Within vdW-DF-C09, Sr2CuPd3P4 [P-4m2, #115] ((001) plane strained biaxially by -3%) (remark: doubtful) is found to have a DOS within ~0.2 eV of EF of 0.316 states/eV per atom.
CeCo3B2 [P6/mmm, #191] was studied in PBEsol+SOC, where its DOS within ~0.2 eV of EF equals 0.561 states/eV per atom.
Ga5AlN6 [Pmm2, #25] was studied in DFT (LDA), where its theoretical direct gap Eg,dir equals 2.183 eV.
Within SevenNet-l3i5 (machine-learned potential), AuCu5Sn2 [Pmm2] is found to have a polycrystalline shear modulus in the Voigt-Reuss-Hill approximation of 15.27 GPa, a Young's modulus E in the Hill approximation of 43.60 GPa, a polycrystalline Poisson's ratio ν (Hill average) of 0.428, a polycrystalline P-wave velocity of 3.458 km s⁻¹, a polycrystalline transverse sound velocity of 1.229 km s⁻¹ and a Debye temperature from elastic constants of 167.0 K.
Within DFT-r2SCAN, Sn13C [I-4m2, #119] (under an applied pressure of 1 GPa) is found to have a mean atomic volume of 31.5 Å^3/atom.
Within N12, Cd2FeHgTe4 [Pmm2, #25] is found to have a net magnetization of 0.00 μ_B/atom.
Within PET-OMat-S (machine-learned potential), HgZn2Cd2STe4 [P1] (P1 order with 56% unlike pairs) is found to have a mean atomic volume of 31.3 Å^3/atom.
ScRh5Sb [P4/mmm] was studied in DFT-HSE06, where its heat of formation equals -0.59 eV per atom.
InGa4P2As3 [Imm2, #44] was studied in r2SCAN+rVV10, where its harmonic average of the effective mass of holes over crystal directions equals 0.155 m_e.
LaAgPb [P63mc] was studied in DFT-r2SCAN, where its crystal density equals 9.098 g/cc, its mean nearest-neighbour distance equals 3.021 angstrom, its a equals 4.905 angstrom, its c equals 7.953 angstrom and its Ag-site bond length averaged over the 10 nearest neighbours equals 3.290 angstrom.
Within DFT-r2SCAN, A15 Mo3Al [Pm-3n, #223] ((111) plane strained biaxially by +1.5%) is found to have an a of 4.980 angstrom, a crystal density of 8.471 g/cc, a mean nearest-neighbour distance of 2.559 angstrom, a minimum first-shell distance around Mo of 2.490 angstrom, a longest Mo bond length in the first coordination shell of 3.085 angstrom and a lattice strain Δd/d0 of the (111) planes of -1.240 %. As measured, unstrained Mo3Al (A15, Pm-3n) has a = 4.95 Å. As measured, unstrained Mo3Al (Pm-3n) has a density of 8.619 g/cm³ (X-ray).
LaAu2Li2 [I4/mmm, #139] ((001) plane strained biaxially by +1.6%) was studied in PBEsol+D3(BJ), where its DOS within ~0.2 eV of EF equals 0.452 states/eV per atom, its ΔE vs. the undeformed cell equals 2.802 meV/atom and its mean in-plane normal stress in the tension-positive convention equals 1.528 GPa.
Within SCAN, PbCdSn2Se4 [I4/mmm, #139] is found to have a DOS within ~0.2 eV of EF of 0.053 states/eV per atom.
Within TM, Ti2IrRhCo2Al2 [P-4m2] (remark: doubtful: it includes the strain energy of another functional's geometry) is found to have a heat of formation of -0.81 eV per atom.
Within DFT-PBEsol, CoRu2Ag [P4/mmm, #123] (remark: doubtful) is found to have an E_MCA (positive: easy axis, negative: easy plane) of -0.033 meV/atom and a MAE density (easy axis if positive) of -0.398 MJ/m³.
Within DFT-HSE06, CdZrF6 [Cmme, #67] (with the lattice vectors of PbZrF6) is found to have a theoretical electronic band gap of 6.24 eV.
Within DFT (LDA), Pb4SSe3 [Cmmm] (remark: doubtful: it includes the strain energy of another functional's geometry) is found to have a heat of formation of -0.53 eV per atom.
zinc-blende BN ((111) plane strained biaxially by +2%) was studied in DFT-PBEsol, where its low-frequency dielectric constant equals 7.1. When unstrained BN (F-43m) is measured, the static permittivity is 7.1 (300 K, infrared reflectivity).
Within DFT-PBEsol, KGaGeO4 [I-4, #82] is found to have a heat of formation of -1.88 eV per atom.
Within MS-PBEl, TiVN2 [R-3m, #166] (uniaxially strained by +1.2% along [11-20]) is found to have a DOS within ~0.2 eV of EF of 0.524 states/eV per atom and a ⟨vF⟩ of 4.713 10⁵ m/s.
Within DFT-r2SCAN, CrPt4PdP [P4/mmm, #123] is found to have an a of 3.908 angstrom, a c of 6.884 angstrom, a crystal density of 15.32 g/cc and a mean nearest-neighbour distance of 2.525 angstrom.
GdSc2ZnN [P4/mmm] was studied in DFT-r2SCAN, where its K0 equals 99 GPa.
Within DFT-PBEsol, LuHgPb [P6_3/mmc, #194] (remark: without LO-TO splitting) is found to have a highest phonon wavenumber at q = 0 (without LO–TO splitting) of 125 cm⁻¹.
Within DFT-HSE06, InAlAs2 [P3m1] is found to have a mean atomic volume of 25.6 Å^3/atom.